Calculated properties

hafnium titanate in I-4m2, #119, +1.5% (110) biaxial strain by DFT (PBE) => mean atomic volume 13.1 Å³ per atom
Cd3PbSe4 in Amm2, #38 by PBEsol+D3(BJ) (remark: doubtful: the gap is so narrow that the bands may be crossed or inverted) => calculated minimum direct band gap 1.026 eV
CuInF2Cl2 in P4mm, #99 by SCAN => D(E) averaged from about 0.2 eV below to about 0.2 eV above E_F 0.223 states/eV per atom
CsLiZnF4 in P4/mmm, #123, P = 8 GPa by PET-OMAD-S (machine-learned potential) => mean atomic volume 13.9 Å³ per atom
Na2Mn3GaO8 in C2/c, #15 by PBE+U => lattice parameter a 10.47 Å, b-axis lattice constant 6.249 Å, lattice parameter c 10.44 Å, conventional unit-cell parameter β 108.7 deg
Al3As2Sb in I-4m2, -1.5% uniaxial strain along [001] by r2SCAN meta-GGA => average transverse strain 0.492 %
WMoSe3Te in P3m1, #156, -1.5% axial strain in the [1-100] direction by GLLB-SC => calculated minimum direct band gap 1.304 eV
fcc platinum by DFT (PBE) => D(E) averaged from about 0.2 eV below to about 0.2 eV above E_F 1.885 states/eV per atom, average band velocity magnitude at E_F 4.083 10⁵ m/s, shear modulus (VRH average) 56.83 GPa, modulus of elasticity (Hill average) 158.3 GPa, C11 302.4 GPa, C12 216.6 GPa [measured: shear modulus 60.9 GPa (annealed), Young's modulus 168 GPa (293 K), C11 358 GPa (fcc), C12 250.7 GPa (single crystal, 300 K)]
B2 MnPt in Pm-3m by revTPSS (remark: not the ground state) => mean atomic volume 14.7 Å³ per atom [measured: MnPt (P4/mmm): volume 13.79 Å³/atom (diffraction)]
TaVC in P3m1, #156 by DFT (PBE) => mean atomic volume 12.5 Å³ per atom
Hf3S4Se2 in P-3m1, #164 by r2SCAN meta-GGA => effective mass of electrons 0.65 m₀
B2CS in R3m, #160, +1.2% (11-20) biaxial strain by DFT (PBEsol) => lattice strain Δd/d_0 of the (11-20) planes -0.343 %